Computed values

r2SCAN gives KNaSnSi in C2/c an atomic volume of 33.3 Å³/atom. r2SCAN gives La2Cd2(CN2)5 in C2/m, monoclinic an atomic volume of 14.3 Å³/atom. r2SCAN+U gives Mn2FeO5(OH) in P21, monoclinic an atomic volume of 8.8 Å³/atom. r2SCAN+rVV10 predicts that Na6Sb7S13 in R-3, rhombohedral has an atomic volume of 23.0 Å³/atom. r2SCAN predicts that ZrRuAl in Cmcm, orthorhombic has an atomic volume of 16.6 Å³/atom. As measured, ZnSe (P63mc) has a volume of 22.39 Å³/atom (diffraction). r2SCAN predicts that wurtzite ZnSe in P63mc has an atomic volume of 22.8 Å³/atom. In the lab, FeTiO3 (R-3) shows a volume of 10.53 Å³/atom (diffraction). r2SCANh predicts that iron titanium trioxide in Cc, monoclinic has an atomic volume of 10.3 Å³/atom. r2SCAN+rVV10 predicts that GdGaI in P-3m1, trigonal has an atomic volume of 29.1 Å³/atom. PBE gives Cs2Ga2Se5 in C2/c, monoclinic an atomic volume of 36.1 Å³/atom. r2SCAN+rVV10 gives K2Co4As2Cl in Cmmm an atomic volume of 18.8 Å³/atom. r2SCAN+rVV10 gives RbNi2As4 in I4/mmm, tetragonal an atomic volume of 20.9 Å³/atom. r2SCAN+U predicts that CoHfF6 in P-1, triclinic has an atomic volume of 14.7 Å³/atom.